DFT results

Task: estimate the DFT (PBEsol) result for Ti2Sn in P63/mmc (remark: doubtful).
Answer: density of electronic states g(E) within roughly 0.2 eV on either side of the Fermi level 0.609 states/eV per atom

Task: estimate the PBE+D3(BJ) result for rhombohedral Sc₂Se₃ in #166.
Answer: minimum optical phonon frequency ω_min at the Γ point (imaginary modes negative) 68.12 cm⁻¹

Task: estimate the DFT-LDA result for rhombohedral MgHgSeTe in #160.
Answer: ΔEf -0.62 eV atom⁻¹

Q: What does DFT-LDA give for orthorhombic Cs₂TaNbO₆ in #25?
A: The calculated direct gap Eg,dir is 2.617 eV.

Task: estimate the GW (G0W0 from PBE) result for tetragonal B₃P₂As in #119 (+1% uniaxial strain along [100]).
Answer: calculated direct gap Eg,dir 1.745 eV

Task: estimate the GW (G0W0 from PBE) result for MgO (+1.5% uniaxial strain along [111]).
Answer: calculated direct gap Eg,dir 6.672 eV
Experimentally, unstrained MgO (rock-salt, Fm-3m) has a band gap of 7.8 eV (approximate).

Q: What does PET-OMAD-S (machine-learned potential) give for hexagonal NbP in #187?
A: The elastic stiffness coefficient c44 is 170.4 GPa.

Q: What does DFT-LDA give for Sb4S3Se3 in P21/m (+1% biaxial strain in the (001) plane, other dimensions held)?
A: The calculated VBM–CBM gap is 0.68 eV.
In the lab, Sb4S3Se3 (alloy, Pnma) shows a band gap of 1.33 eV (nanostructure, optical absorption).

Task: estimate the DFT-LDA result for 1T-HfS₂ in #164 (+2.25% shear strain between [1-100] and [11-20]) (remark: without LO-TO splitting).
Answer: highest phonon wavenumber at q = 0 (without LO–TO splitting) 336 cm⁻¹
Experiment gives unstrained HfS2 (1T, P-3m1) a highest zone-centre phonon of 340.2 cm⁻¹ (300 K, Raman scattering).

Task: estimate the DFT (PBE) result for monoclinic Cd₈SSe₇ in #6 (+4.5% shear strain between [100] and [010]).
Answer: calculated VBM–CBM gap 0.69 eV

Task: estimate the r2SCAN+D3(BJ) result for trigonal Ga₄Al₂P₃As₃ in #156 (+1% uniaxial strain along [11-20]).
Answer: calculated direct gap Eg,dir 1.192 eV

Task: estimate the DFT (PBEsol) result for tetragonal LuPb₂NbO₆ in #123.
Answer: ΔEf -2.25 eV atom⁻¹

Task: estimate the PET-OMat-S (machine-learned potential) result for cubic CaTiO₃.
Answer: incompressibility 173 GPa
Measurements on CaTiO3 (Pnma) find a bulk modulus of 170 GPa (in situ X-ray diffraction equation of state).

Task: estimate the DFT (PBEsol) result for LaScTa2O8 in Cm (+0.75% biaxial strain in the (001) plane).
Answer: unit cell dimension a 15.06 Å, lattice parameter b 3.918 Å, cell length c 5.472 Å, ρ_calc 6.948 g/cc, nearest-neighbor distance averaged over all atoms 1.981 Å and minimum first-shell distance around Ta 1.830 Å

Q: What does revPBE give for tetragonal HfZrO₄ in #88?
A: The V/N is 11.7 A^3/atom.

Q: What does HSE06@PBE give for rhombohedral InGa₂P₃ in #146 (at 1.5 GPa)?
A: The calculated VBM–CBM gap is 1.64 eV.

Task: estimate the DFT (PBEsol) result for orthorhombic AgSb₂Au in #65.
Answer: density of electronic states g(E) within roughly 0.2 eV on either side of the Fermi level 0.390 states/eV per atom and mean Fermi speed 12.14 10⁵ m/s

Q: What does DFT (PBE) give for orthorhombic HfSi in #65 (on the lattice of TiSi)?
A: The density of electronic states g(E) within roughly 0.2 eV on either side of the Fermi level is 0.321 states/eV per atom.

Q: What does LAK give for TiCoIrAl in P4mm (remark: doubtful: it includes the strain energy of another functional's geometry)?
A: The ΔEf is -0.79 eV atom⁻¹.

Task: estimate the DFT (PBE) result for hexagonal Cd₂Pb in #194 (at 6 GPa).
Answer: calculated VBM–CBM gap 0.00 eV

Task: estimate the SevenNet-l3i5 (machine-learned potential) result for Ti4CP in I-4m2.
Answer: minimum optical phonon frequency ω_min at the Γ point (imaginary modes negative) 113.4 cm⁻¹

Task: estimate the r2SCAN+rVV10 result for a sheet of TiSnS3Se (+3% biaxial strain in its plane).
Answer: work function 6.28 eV

Q: What does PBE+D3(BJ) give for SbVAs2Br2 in P-6m2?
A: The ΔEf is -0.19 eV atom⁻¹.

Task: estimate the MACE-MPA-0+D3(BJ) (machine-learned potential) result for monoclinic Ti₂GeO₆ in #5 (remark: without LO-TO splitting).
Answer: highest phonon wavenumber at q = 0 (without LO–TO splitting) 873 cm⁻¹